Hf3Rh (space group Fm-3m), in the unit cell of Nb3Rh by PBEsol (remark: without LO-TO splitting) → highest Γ-point phonon frequency 179 cm-1
Ta2Al3Pb (space group Fmmm) by optB88-vdW → average volume per atom 22.7 A^3/atom
Ba2HfS2Se2 (space group I4/mmm), biaxially strained by +1.2% in the (001) plane by HSE06 → average volume per atom 29.3 A^3/atom
Sr2NbO4 (space group I4/mmm), under uniaxial strain of +1% in the [110] direction by r2SCAN+SOC → mean density of states in a window of roughly ±0.2 eV centred on E_F 0.419 states/eV per atom, strain energy 0.619 meV per atom, applied uniaxial stress (σ > 0 for tension) 1.331 GPa
TiW2CN2 (space group P3m1) by PET-OMat-S (machine-learned potential) → bulk modulus 315 GPa
BaCaAuAs (space group F-43m) by SevenNet-l3i5 (machine-learned potential) → average volume per atom 28.6 A^3/atom
TaNb3AsBi3 (space group Pmm2), under uniaxial strain of +1.2% in the [010] direction by optB86b-vdW → mean density of states in a window of roughly ±0.2 eV centred on E_F 0.304 states/eV per atom
Ag2SnSe2Te (space group Cmc2_1) by r2SCAN (remark: doubtful: the gap is so narrow that the bands may be inverted) → directionally averaged hole effective mass (harmonic mean) 0.362 m0
HfTi2Mg (space group P4/mmm) by PET-MAD-S 1.6 (machine-learned potential) → bulk modulus 85 GPa
BaYPd2Ga2 (space group P-3m1) by HSE06 → mean density of states in a window of roughly ±0.2 eV centred on E_F 0.585 states/eV per atom, arithmetic mean of the Voigt and Reuss shear moduli 11.59 GPa, isotropic Young's modulus in the Voigt–Reuss–Hill (VRH) scheme 32.70 GPa, elastic stiffness coefficient c11 100.0 GPa, elastic stiffness coefficient c12 55.60 GPa, elastic stiffness coefficient c13 47.55 GPa
VWCN (space group R-3m) by SevenNet-l3i5 (machine-learned potential) → elastic stiffness coefficient c11 449.4 GPa, elastic stiffness coefficient c12 430.4 GPa, elastic stiffness coefficient c13 351.5 GPa, elastic stiffness coefficient c33 583.9 GPa, elastic stiffness coefficient c44 23.61 GPa
LaPdZnGa2 (space group I-4m2) by PBEsol → bulk modulus 96 GPa
TiVMo6 (space group P4/mmm) by PET-MAD-S 1.6 (machine-learned potential) → bulk modulus 177 GPa
Mg2CoZn3 (space group R-3m) by HSE06 → mean density of states in a window of roughly ±0.4 eV centred on E_F 0.391 states/eV per atom, arithmetic mean of the Voigt and Reuss shear moduli 53.83 GPa, isotropic Young's modulus in the Voigt–Reuss–Hill (VRH) scheme 134.1 GPa, elastic stiffness coefficient c11 151.7 GPa, elastic stiffness coefficient c12 58.87 GPa, elastic stiffness coefficient c13 45.57 GPa
BeCd3SeTe3 (space group Pmm2) by r2SCAN → crystal density 5.564 g/cc, mean nearest-neighbour distance 2.655 Å, lattice parameter along the a axis 4.339 Å, length of lattice vector b 4.377 Å, c-axis lattice parameter 12.70 Å, mean distance between the beryllium site and the 4 closest atoms 2.469 Å
Pt3Cd (space group Pm-3m) by r2SCAN → formation energy per atom -0.24 eV atom⁻¹
Ta2NbSn3Se6 (space group P-62m) by LAK (remark: doubtful: it includes the strain energy of another functional's geometry) → formation energy per atom -0.59 eV atom⁻¹
Sr2Cd4AlInSi2 (space group C2) by PBEsol → Debye temperature from elastic constants 278.1 K
GeO2 (space group C2) by MACE-MPA-0 (machine-learned potential) → average volume per atom 17.1 A^3/atom [experiment: GeO2 (P42/mnm): volume 9.26 Å³/atom (diffraction)]
Hf3NbBi2P2 (space group P3m1) by PBEsol → average volume per atom 20.3 A^3/atom
CuPbAsO4 (space group P-1), biaxially strained by -0.75% in the (001) plane by r2SCAN → ε(0) 12.6
SrCu2Te2 (space group I4/mmm), under uniaxial strain of +1.2% in the [100] direction by HSE12s+SOC → computed band-gap energy 1.03 eV
W2CoRh (space group Pmm2) by HSE06 → mean density of states in a window of roughly ±0.2 eV centred on E_F 0.615 states/eV per atom, ⟨v_F⟩ 5.398 10⁵ m/s
TiCoCuIn (space group F-43m) by HSE06 → mean density of states in a window of roughly ±0.2 eV centred on E_F 0.736 states/eV per atom, ⟨v_F⟩ 3.255 10⁵ m/s